First-principles data

formula	space group	case	measured	theory	remark	result
Ga<sub>2</sub>SeTe<sub>3</sub>Tl<sub>2</sub>	Fmm2	-1% equibiaxial strain in (100)	-	GGA-PBEsol	-	unit-cell edge length a 6.692 Å; cell parameter along the b axis 11.49 Å; unit cell dimension c 11.64 Å; D<sub>calc</sub> 7.493 g/cm³; nearest-neighbor distance averaged over all atoms 2.753 Å; minimum first-shell distance around Se 2.458 Å
WNb2ReS8 (tungsten niobium rhenium sulfide)	Pmm2, No. 25	-3% biaxial strain in the (001) plane	-	r²SCAN+D3(BJ)	-	unit-cell edge length a 3.128 Å; cell parameter along the b axis 11.86 Å; unit cell dimension c 5.646 Å; D<sub>calc</sub> 6.442 g/cm³; nearest-neighbor distance averaged over all atoms 2.399 Å; minimum first-shell distance around W 2.393 Å
GeSi3	P-4m2	-	-	GGA-PBE	-	unit-cell edge length a 3.912 Å; unit cell dimension c 5.526 Å; D<sub>calc</sub> 3.080 g/cm³; nearest-neighbor distance averaged over all atoms 2.386 Å
Cu2GaAlSe4	I-4	-	-	GGA-PBE	-	unit-cell edge length a 5.657 Å; unit cell dimension c 11.20 Å; D<sub>calc</sub> 5.000 g/cm³; nearest-neighbor distance averaged over all atoms 2.437 Å
S	P3221	-	-	PBE+D3(BJ)	doubtful	unit-cell edge length a 4.269 Å
tavorite FeHLiO<sub>5</sub>P	-	non-spin-polarized	FeHLiO5P (P-1): a = 5.351, b = 7.288, c = 5.117 Å (single crystal, 293 K, single-crystal X-ray diffraction, on the paper's own axes); FeHLiO5P (tavorite, P-1): density = 3.288 g/cm³	GGA-PBE	-	unit-cell edge length a 5.087 Å; cell parameter along the b axis 5.267 Å; unit cell dimension c 7.084 Å; D<sub>calc</sub> 3.491 g/cm³; nearest-neighbor distance averaged over all atoms 1.521 Å
barium copper tin selenide (BaCu<sub>2</sub>SnSe<sub>4</sub>)	Ama2	-2.4% equibiaxial strain in (100)	BaCu2SnSe4 (Ama2): a = 11.101 Å (single crystal, 296 K, single-crystal X-ray diffraction, on the paper's own axes); unstrained BaCu2SnSe4 (orthorhombic, Ama2): density = 5.555 g/cm³ (X-ray density)	GGA-PBE	-	unit-cell edge length a 11.41 Å; cell parameter along the b axis 11.15 Å; unit cell dimension c 6.684 Å; D<sub>calc</sub> 5.460 g/cm³; nearest-neighbor distance averaged over all atoms 2.568 Å; minimum first-shell distance around Se 2.428 Å
tungsten molybdenum selenide (WMoSe<sub>4</sub>)	P-3m1	-	-	PBE+D3(BJ)	-	unit-cell edge length a 3.279 Å; unit cell dimension c 25.52 Å; D<sub>calc</sub> 8.325 g/cm³; nearest-neighbor distance averaged over all atoms 2.532 Å